Calculated properties

CsK2RbAu2P2 (space group Pm) by DFT-PBEsol => min. optical phonon freq. at Γ (imag. as negative) 40.99 1/cm
LiYAuAl (space group F-43m) by DFT-PBEsol (remark: doubtful) => average high-frequency dielectric constant 22.23, orientationally averaged refractive index in the long-wavelength limit 4.715
BaPtWO6 (space group P312) by DFT-PBEsol (remark: without LO-TO splitting) => top zone-centre optical mode 743 1/cm
Y2MnRu3Si4 (space group C222) by DFT (r2SCAN) => net magnetic moment μ 0.3 Bohr magnetons per atom
ZnInAl3 (space group Cm) by DFT (r2SCAN) (remark: without LO-TO splitting) => top zone-centre optical mode 343 1/cm
full-Heusler MnCo2Si, +3% biaxial strain in the (110) plane by DFT (r2SCAN) => density of states N(E) averaged over approximately EF ± 0.2 eV 0.299 states/eV per atom, mean Fermi speed 5.409 10⁵ m/s, spin polarisation in the vicinity of the Fermi level 92.43 %, highest spin magnetic moment among all atomic sites 3.209 μ_B, total energy per atom referenced to zero strain 26.19 meV per atom, mean in-plane stress σ∥ (positive = tensile) 11.98 GPa; vs lab value: unstrained MnCo2Si (Heusler, Fm-3m): ordered moment = 3.57 μB (for Mn)
MnCu8 (space group I4/mmm) by DFT (LDA) (remark: not the ground state) => density of states N(E) averaged over approximately EF ± 0.2 eV 0.449 states/eV per atom, spin polarisation in the vicinity of the Fermi level -40.83 %, highest spin magnetic moment among all atomic sites 3.584 μ_B
L12 ZrRh3, +3.6% biaxial strain in the (111) plane by DFT (r2SCAN) => V/N 16 Å³/atom; vs lab value: unstrained ZrRh3 (Pm-3m): volume = 15.14 Å³/atom (diffraction)
YGaP2 (space group P-4m2) by PET-MAD-S 1.6 (machine-learned potential) => min. optical phonon freq. at Γ (imag. as negative) 71.35 1/cm
Ba4CaTe5 (space group R-3m), on the lattice of Ba4SrTe5 by DFT (r2SCAN) => avg. NN distance rNN 3.477 Å, average nearest-neighbor distance at the 6-coordinate Ca site 3.332 Å
AgCuNi2O4 (space group P-6m2) by PET-OMat-S (machine-learned potential) => V/N 12 Å³/atom
Sr2PdAg (space group P4/mmm) by HISS => min. optical phonon freq. at Γ (imag. as negative) 56.84 1/cm
MoP (space group I41md) by hybrid DFT (HSE06) => min. optical phonon freq. at Γ (imag. as negative) 152.9 1/cm
C15 NbCr2 (space group Fd-3m) by DFT (LDA) => density of states N(E) averaged over approximately EF ± 0.2 eV 1.205 states/eV per atom
AgF (space group P63/mmc), -2.4% biaxial strain in the (0001) plane by MS-B86bl => V/N 15 Å³/atom; vs lab value: unstrained AgF (Fm-3m): volume = 14.89 Å³/atom (diffraction)
K4Pd2S5O (space group Cm) by DFT (r2SCAN) => V/N 22 Å³/atom